{"formula": "PtGd", "sg": "Pnma", "xc": "PBE0", "magnetic moment [Bohr magnetons per atom]": 3.6, "observed": "net moment = 3.35 μB/atom (at 4.2 K, from the spontaneous magnetisation)"}
{"formula": "half-Heusler SnPtMn", "sg": "F-43m", "xc": "PBE0", "magnetic moment [Bohr magnetons per atom]": 1.5, "observed": "saturation moment per atom = 1.17 μB (ground state)"}
{"formula": "kagome-staircase nickel orthovanadate", "xc": "rev-vdW-DF2", "remark": "in its own antiferromagnetic order", "magnetic moment [Bohr magnetons per atom]": 0.0}
{"formula": "ytterbium hexaboride", "sg": "Pm-3m", "xc": "BEEF-vdW", "magnetic moment [Bohr magnetons per atom]": 0.0}
{"formula": "C15 Laves phase Ir2Ce", "xc": "optB86b-vdW", "magnetic moment [Bohr magnetons per atom]": 0.0}
{"formula": "Mn3B4", "sg": "Immm", "xc": "HSEsol", "magnetic moment [Bohr magnetons per atom]": 1.1}
{"formula": "nickel tantalate", "sg": "P42/mnm", "xc": "vdW-DF-cx", "remark": "in its own antiferromagnetic order", "magnetic moment [Bohr magnetons per atom]": 0.0}
{"formula": "spinel mercury chromium sulfide", "xc": "vdW-DF2", "magnetic moment [Bohr magnetons per atom]": 0.9, "observed": "saturation moment per atom = 0.8571 μB (2 K, SQUID magnetometry)"}
{"formula": "Fe2B2O5", "sg": "P-1", "xc": "HSEsol", "remark": "in its own antiferromagnetic order", "magnetic moment [Bohr magnetons per atom]": 0.0}
{"formula": "szomolnokite (FeSO4·H2O)", "sg": "C2/c", "xc": "BLYP", "remark": "in its own antiferromagnetic order", "magnetic moment [Bohr magnetons per atom]": 0.0}
{"formula": "Au2Ti", "sg": "I4/mmm", "xc": "BEEF-vdW", "remark": "in its own antiferromagnetic order", "magnetic moment [Bohr magnetons per atom]": 0.0}
{"formula": "europium hexaboride", "sg": "Pm-3m", "xc": "r²SCAN+D4", "magnetic moment [Bohr magnetons per atom]": 1.0, "observed": "saturation moment per atom = 1 μB (cubic hexaboride)"}
{"formula": "perovskite samarium chromite", "xc": "BEEF-vdW", "remark": "in its own antiferromagnetic order; 4f moments left out", "magnetic moment [Bohr magnetons per atom]": 0.0}
{"formula": "FeO", "sg": "Fm-3m", "xc": "AM05", "remark": "in its own antiferromagnetic order", "magnetic moment [Bohr magnetons per atom]": 0.0}
{"formula": "MnIrSn", "sg": "F-43m", "xc": "optB88-vdW", "remark": "in its own antiferromagnetic order", "magnetic moment [Bohr magnetons per atom]": 0.0}
{"formula": "gadolinium manganite", "sg": "Pnma", "xc": "RPBE", "magnetic moment [Bohr magnetons per atom]": 0.6}
{"formula": "dicobalt silicide", "sg": "Pnma", "xc": "HSE06 hybrid DFT", "magnetic moment [Bohr magnetons per atom]": 0.8}
{"formula": "EuLiPSe4", "sg": "Ama2", "xc": "rVV10", "remark": "in its own antiferromagnetic order", "magnetic moment [Bohr magnetons per atom]": 0.0}
{"formula": "Er211", "sg": "Pnma", "xc": "RPBE", "remark": "in its own antiferromagnetic order; 4f moments left out", "magnetic moment [Bohr magnetons per atom]": 0.0}
{"formula": "sodium ferrite", "sg": "Pna21", "xc": "r²SCAN+D4", "remark": "in its own antiferromagnetic order", "magnetic moment [Bohr magnetons per atom]": 0.0, "observed": "NaFeO2 (R-3m): saturation moment per atom = 1.25 μB (in a saturating field, pulsed-field magnetization to 25 T)"}
{"formula": "dicalcium cuprate", "sg": "Immm", "xc": "vdW-DF3-opt2", "remark": "in its own antiferromagnetic order", "magnetic moment [Bohr magnetons per atom]": 0.0}
{"formula": "perovskite potassium copper fluoride", "sg": "I4/mcm", "xc": "r²SCAN0", "remark": "in its own antiferromagnetic order", "magnetic moment [Bohr magnetons per atom]": 0.0}
{"formula": "rocksalt europium selenide", "xc": "revPBE+D3", "magnetic moment [Bohr magnetons per atom]": 3.5, "observed": "saturation moment per atom = 3.35 μB (0 K)"}
{"formula": "Ga4Mn", "sg": "Im-3m", "xc": "rev-vdW-DF2", "remark": "in its own antiferromagnetic order", "magnetic moment [Bohr magnetons per atom]": 0.0}
{"formula": "GaVNi2", "sg": "Fm-3m", "xc": "AM05", "magnetic moment [Bohr magnetons per atom]": 0.0}
{"formula": "Ni2TiSn", "sg": "Fm-3m", "xc": "HSE06+D3", "magnetic moment [Bohr magnetons per atom]": 0.0}
{"formula": "berthierite (FeSb2S4)", "sg": "Pnma", "xc": "vdW-DF-cx", "magnetic moment [Bohr magnetons per atom]": 0.0}
{"formula": "alpha-lithium iron phosphate", "xc": "r²SCAN+D4", "remark": "in its own antiferromagnetic order", "magnetic moment [Bohr magnetons per atom]": 0.0, "observed": "saturation moment per atom = 0.6286 μB (orthorhombic olivine, single crystal, in a saturating field, 5 K, pulsed-field magnetization)"}
{"formula": "AuBe5-type ZrNi5", "sg": "F-43m", "xc": "PBE+D3", "magnetic moment [Bohr magnetons per atom]": 0.1}
{"formula": "AgCs2F4", "sg": "Cmce", "xc": "vdW-DF3-opt2", "remark": "in its own antiferromagnetic order", "magnetic moment [Bohr magnetons per atom]": 0.0, "observed": "saturation moment per atom = 0.1143 μB (K2NiF4-type layered perovskite, powder, 5 K, field-magnetization scan)"}
{"formula": "La5Ge3", "sg": "P63/mcm", "xc": "PBE0", "magnetic moment [Bohr magnetons per atom]": 0.1}
{"formula": "Co2Na7O6", "sg": "C2/c", "xc": "BLYP", "remark": "in its own antiferromagnetic order", "magnetic moment [Bohr magnetons per atom]": 0.0}